DFT results

[PET-OMat-S (machine-learned potential)] Ta2Ru2PtCo3 [C2/m]: volume = 13.8 Å^3/atom
[GFN1-xTB (tight binding)] monoclinic Sn2Si5Ge [Pm]: volume = 24.6 Å^3/atom
[Stillinger-Weber (force field)] Zn2STe [R3m]: volume = 24.1 Å^3/atom
[HSE06 hybrid DFT] tetragonal HfV2O4 [I41/amd]: volume = 10.4 Å^3/atom
[HISS+SOC] hexagonal Li5Ni [P-62m]: volume = 15.9 Å^3/atom
[OFR2] rhombohedral NaMoCl6 [R-3], +3% uniaxial strain along [0001]: volume = 24.2 Å^3/atom
[DFT (PBEsol)] CaCl2-type GeO2 [Pnnm], at 4.5 GPa: volume = 9.2 Å^3/atom; vs experiment: GeO2 (P42/mnm) at ambient pressure: volume 9.22 Å³/atom (diffraction)
[r2SCAN+SOC] Ta [Im-3m], -1% biaxial strain in the (111) plane: volume = 17.9 Å^3/atom; vs experiment: unstrained Ta (Im-3m): volume 18.01 Å³/atom (diffraction)
[DFT (PBEsol)] TiNb2 [Cmmm]: volume = 17.1 Å^3/atom
[PBEsol+D3(BJ)+U] trigonal HgZn5S4Se2 [P3m1]: volume = 19.9 Å^3/atom
[r2SCAN meta-GGA] trigonal In2AlSb3 [P3m1]: volume = 33.2 Å^3/atom
[HSEsol] Au2InGaTe4 [I-4], at 8 GPa: volume = 27.5 Å^3/atom
[PET-OMAD-S (machine-learned potential)] diamond cubic Sn, at 0.5 GPa: volume = 34.4 Å^3/atom; vs experiment: Sn (Fd-3m) at ambient pressure: volume 34.19 Å³/atom (diffraction)
[MS-PBEl] rhombohedral Al4PAs3 [R3m], +1% biaxial strain in the (0001) plane: volume = 23.1 Å^3/atom
[rVV10] Rh3P3I5Cl [P31m]: volume = 25.7 Å^3/atom
[HISS] orthorhombic Li3Cl2At [Imm2], -2.4% biaxial strain in the (001) plane: volume = 24.5 Å^3/atom